{"formula": "ScCuGa2", "sg": "Cmcm", "xc": "PET-MAD-S 1.6 (machine-learned potential)", "volume [Å³ per atom]": 15.9}
{"formula": "Zr4FeN2", "sg": "Cmcm", "case": "spins alternating (001) planes", "xc": "PBEsol", "volume [Å³ per atom]": 14.6}
{"formula": "V5CuOs4", "sg": "P4/mmm", "xc": "PET-OMat-S (machine-learned potential)", "volume [Å³ per atom]": 13.6}
{"formula": "ZnAl2SnN4", "sg": "Pm", "case": "Pm order with 62% unlike pairs", "xc": "r2SCAN", "volume [Å³ per atom]": 11.9}
{"formula": "IrN2", "sg": "P21/c", "case": "-1% uniaxial strain along [010]", "xc": "PBEsol", "volume [Å³ per atom]": 9.0}
{"formula": "FrKAgAuTe2", "sg": "P3m1", "xc": "BEEF-vdW", "volume [Å³ per atom]": 37.3}
{"formula": "HgMoO4", "sg": "I41/a", "experiment": "HgMoO4 (C2/c): volume 13.58 Å³/atom (diffraction)", "xc": "rVV10", "volume [Å³ per atom]": 13.5}
{"formula": "Ca2NiN2", "sg": "C2/m", "case": "+0.5% uniaxial strain along [010]", "experiment": "unstrained Ca2NiN2 (I4/mmm): volume 15.56 Å³/atom (297 K, diffraction)", "xc": "r2SCAN+rVV10", "volume [Å³ per atom]": 14.9}
{"formula": "Ca4Mg2As2BiSb", "sg": "Cm", "case": "+1% uniaxial strain along [001]", "xc": "SevenNet-0 (machine-learned potential)", "volume [Å³ per atom]": 28.8}
{"formula": "octafluoronaphthalene (C10F8)", "case": "at 0.5 GPa", "experiment": "C10F8 (P21/c) at ambient pressure: volume 11.76 Å³/atom (100 K, diffraction)", "xc": "PET-OMat-S+D3(BJ) (machine-learned potential)", "volume [Å³ per atom]": 12.4}
{"formula": "Ca2Cu3Ga", "sg": "R-3m", "xc": "PBEsol", "volume [Å³ per atom]": 17.3}
{"formula": "ordered FeCo2In0.75Ga0.25", "sg": "Pm-3m", "xc": "MACE-MPA-0 (machine-learned potential)", "volume [Å³ per atom]": 12.9}
{"formula": "Y2Pt3Pd3", "sg": "Pmmm", "xc": "SevenNet-0 (machine-learned potential)", "volume [Å³ per atom]": 17.7}
{"formula": "MnFe5Ni2", "sg": "P4/mmm", "xc": "r2SCAN", "volume [Å³ per atom]": 11.8}
{"formula": "TaNb2W4Cu", "sg": "R-3m", "xc": "GAM", "volume [Å³ per atom]": 16.3}
{"formula": "Ce2SnO", "sg": "P4/nmm", "xc": "PBEsol", "volume [Å³ per atom]": 23.4}